Simulation summary

1. As4Ba2Fe2OTi2 in I4/mmm: PBE (remark: doubtful) V/N 20.0 Å3/atom [experiment: volume 20.16 Å³/atom (298 K, diffraction)]
2. I2MnO7 in Cmcm: PBE+U V/N 14.6 Å3/atom
3. B4CoFe3 in Imm2: PBE maximum first-shell B–neighbour separation r_max 1.801 angstrom
4. MgZn3O4 in Cm: r2SCAN V/N 11.8 Å3/atom
5. H2S in P42nm: rSCAN (remark: doubtful) m_h* (harmonic average over directions) 1.296 m₀
6. La2O2Se in P-3m1, (0001) biaxial strain, ε = -3%: PET-OMat-S (machine-learned potential) E_strain 20.38 meV atom⁻¹, average in-plane stress (σ_xx + σ_yy)/2 (tensile > 0) -5.487 GPa
7. ordered W0.6Mo0.4 in C2/m, (010) biaxial strain, ε = +2%: PBE V/N 16.4 Å3/atom
8. ScNbSi4 in I4/mmm: MACE-MPA-0 (machine-learned potential) V/N 17.3 Å3/atom
9. AlCMoTi in P-3m1, (0001) biaxial strain, ε = +1%: PBEsol min. optical phonon freq. at Γ (imag. as negative) 94.58 cm⁻¹
10. Fe2Ga in Cmmm, at 3 GPa: MACE-MPA-0 (machine-learned potential) V/N 12.7 Å3/atom
11. NaHS in P21/m, +5.4% shear strain between [001] and [010]: r2SCAN+rVV10 calculated minimum direct band gap 3.876 eV
12. MoO8TaV2 in Cmmm: BLYP net magnetic moment μ 0.39 μ_B/atom
13. Ta2NbGe3 in P-3m1: LDA formation energy -0.03 eV/atom
14. RbNaSe in Cmcm: MACE-MPA-0 (machine-learned potential) formation energy -0.93 eV/atom
15. TiMoCN in Cm, -1.2% biaxial strain in the (001) plane: PBEsol electronic density of states near the Fermi level (within about 0.4 eV) 0.376 states/eV per atom, E_strain 5.690 meV atom⁻¹, average in-plane stress (σ_xx + σ_yy)/2 (tensile > 0) -7.155 GPa
16. Mg2STe2Zn in P3m1: HSE06@PBE calculated band-gap energy 1.29 eV
17. RbBr3 in I4/mmm: PBE electronic density of states near the Fermi level (within about 0.2 eV) 1.432 states/eV per atom, ⟨v_F⟩ 2.562 10⁵ m/s
18. Al6As2InN5 in Imm2: PBEsol mass density 4.263 g/cc, mean distance to the closest neighbouring atom 2.008 angstrom, unit cell dimension a 3.287 angstrom, lattice parameter b 3.433 angstrom, lattice parameter c 34.28 angstrom, ⟨d⟩ from the N site to its 4 NNs 1.959 angstrom
19. ordered HgS0.5Se0.5 in P3m1: PBEsol mass density 7.803 g/cc, mean distance to the closest neighbouring atom 2.578 angstrom, unit cell dimension a 4.252 angstrom, lattice parameter c 6.963 angstrom, ⟨d⟩ from the Hg site to its 4 NNs 2.607 angstrom
20. GeNi3Si2 in Pm, under uniaxial strain of +2% in the [001] direction: LDA (remark: doubtful: the k-mesh, or the interpolation on it, may be too coarse) E_strain 1.295 meV atom⁻¹, uniaxial normal stress (compression negative) 1.499 GPa
21. C2N3Zr5 in R-3m: PBE electronic density of states near the Fermi level (within about 0.2 eV) 0.256 states/eV per atom
22. CGe2Si2Sn in Imm2, +1.5% shear deformation between [001] and [100]: PBEsol electronic density of states near the Fermi level (within about 0.2 eV) 0.235 states/eV per atom, E_strain 0.559 meV atom⁻¹, stress in shear 0.647 GPa
23. Cl2Ni, two-dimensional crystal: PBE+U net magnetic moment μ 0.67 μ_B/atom
24. VS2 in Pa-3: LDA electronic density of states near the Fermi level (within about 0.4 eV) 0.947 states/eV per atom, spin polarization near E_F 52.01 %, largest local spin magnetic moment μ_spin 1.294 μ_B
25. ordered InP0.875As0.125 in Cm: PBE+D3 m_h* (harmonic average over directions) 0.139 m₀
26. IMnSbSe2 in C2/m, magnetic ordering: ferromagnetic: PBE net magnetic moment μ 1.00 μ_B/atom
27. Li3S5SeV3 in Cm: PBEsol formation energy -1.14 eV/atom
28. BaCaNb2O6 in Amm2: SevenNet-0 (machine-learned potential) (remark: without LO-TO splitting) ω_max(Γ) 622 cm⁻¹
29. Al6Cu2Rh in I4/mmm, at a pressure of 3 GPa: PET-MAD-S 1.6 (machine-learned potential) V/N 15.8 Å3/atom
30. ordered Si0.5Ge2.5Sb4 in Pm: LDA formation energy 0.29 eV/atom
31. TaSe2 in R-3m: vdW-DF2 (remark: without LO-TO splitting) ω_max(Γ) 230 cm⁻¹
32. GaAlO3 in Cm, at 20 GPa: PET-OMat-S (machine-learned potential) V/N 8.9 Å3/atom